First-principles data

ZrScC4 in P6/mmm, #191 by PET-OMAD-S (machine-learned potential) (remark: doubtful: it relaxed to a cell whose proportions differ from the given one's by over 8%) -> volume 8.8 Å3/atom
ZrSe3 (zirconium triselenide) in Cmcm, #63, biaxial ε_∥ = -2%, (010) plane by GFN1-xTB (tight binding) (remark: doubtful: it relaxed to a cell whose proportions differ from the given one's by over 8%) -> volume 21.1 Å3/atom; vs expt.: unstrained ZrSe3 (P21/m): volume = 23.74 Å³/atom (diffraction)
BaCu2InS4 in I-42m, #121 by r2SCAN -> volume 22.3 Å3/atom
InBi3Se2Te4 in Imm2 by PET-OMat-S (machine-learned potential) -> volume 32.9 Å3/atom
La2Pt4InCd3 in P-4m2, #115 by PET-MAD-S 1.6 (machine-learned potential) -> volume 22.0 Å3/atom
TaVMn in Imma, #74 by PBEsol -> volume 13.6 Å3/atom
HgCdTeSe in P4/mmm, #123 by PET-OMat-S (machine-learned potential) -> volume 26.6 Å3/atom
Sr4Al5Cd in Amm2, #38 by PBEsol -> volume 28.4 Å3/atom
stannite Cu2HgSnSe4 in I-42m, #121, biaxial ε_∥ = -2%, (001) plane by AM05 -> volume 24.8 Å3/atom; vs expt.: unstrained Cu2HgSnSe4 (I-42m): volume = 24.25 Å³/atom (diffraction)
BAl3PSb3 in R3m, #160 by PET-OMAD-S (machine-learned potential) -> volume 24.5 Å3/atom
Fe3Mn2Pt4Ni3 in P2/m, #10 by PBEsol (remark: doubtful) -> volume 12.7 Å3/atom
Co2PtPd in P4/mmm, #123, +1% uniaxial strain parallel to [001] by EAM (force field) -> volume 13.0 Å3/atom
CuCdZn2O4 in P3m1, #156 by r2SCAN -> volume 12.8 Å3/atom
CoNi7Si2Ge2 in Pm, #6, biaxial ε_∥ = +1%, (010) plane by r2SCAN -> volume 11.2 Å3/atom
SrCaMg4Al4N8 in P1, +1.5% biaxial strain in the (001) plane by r2SCAN -> volume 12.4 Å3/atom
MgAg2SiOSe3 in Cm, #8 by HSE06 -> volume 21.9 Å3/atom
Ag3TaSeTe3 in R3m, #160 by PET-OMat-S (machine-learned potential) -> volume 27.3 Å3/atom
SrCu2O4 in I41/a by r2SCAN -> volume 12.1 Å3/atom
BiNO2F6 in Cmmm, #65 by rev-vdW-DF2 (remark: doubtful: two programs disagree under rev-vdW-DF2) -> volume 14.2 Å3/atom
AlNb4Mo5 in P4/mmm by PBEsol -> volume 16.1 Å3/atom
Ta3MoN2 in P3m1, #156 by rMS-RPBEl -> volume 13.1 Å3/atom
BaC2 in C2/c by r2SCAN -> volume 23.3 Å3/atom
Co3Ni7 in Amm2, #38 by PBEsol -> volume 10.4 Å3/atom
MgZnAl4Se8 in R3m, #160 by MACE-MPA-0 (machine-learned potential) -> volume 22.4 Å3/atom
Ag2ZnGeSe4 in Pmn21 by PET-OMAD-S (machine-learned potential) -> volume 24.2 Å3/atom
CsGeTaS5 in P-1, #2, under 1 GPa by PBEsol -> volume 24.5 Å3/atom
SrTiIrAl in F-43m, #216 by B1WC -> volume 17.6 Å3/atom
Mg3N2 in P-3m1, +1.5% biaxial strain in the (11-20) plane by TM -> volume 11.6 Å3/atom
Co4NiCu3 in R-3m, #166, biaxial ε_∥ = +0.5%, (10-10) plane by PBEsol -> volume 10.8 Å3/atom
NaReF6 in Fm-3m, #225 by SevenNet-0 (machine-learned potential) -> volume 19.3 Å3/atom
TaRu2Al2Ge in I4/mmm by PBEsol -> volume 14.2 Å3/atom
B7As3Sb4 in R3, #146, biaxial ε_∥ = -2.4%, (0001) plane by r2SCAN -> volume 15.5 Å3/atom